DFT results

| compound | space group | case | method | cell volume per atom [Å³/atom] | experimental value |
|---|---|---|---|---|---|
| CeB6 | #221 | uniaxial [111] strain of +1% | PBE | 10.0 | unstrained CeB6 (Pm-3m): volume = 10.14 Å³/atom (298 K, diffraction) |
| B2NAs | #156 | - | GFN1-xTB (tight binding) | 9.8 | - |
| Ba2SrSn3O9 | #65 | - | r2SCAN | 13.9 | - |
| Mg6Zn2CN | P4/mmm | +1.6% biaxial strain in the (100) plane | PBE | 16.8 | - |
| Zr3AlC2 MAX phase | P63/mmc | - | MACE-MPA-0 (machine-learned potential) | 16.0 | - |
| Bi3Sb5 | #160 | - | PBE | 33.9 | - |
| YScNb2O8 | #1 | uniaxial [010] strain of -0.5% | PBE | 11.7 | - |
| InB3As4 | #215 | - | PBE | 17.5 | - |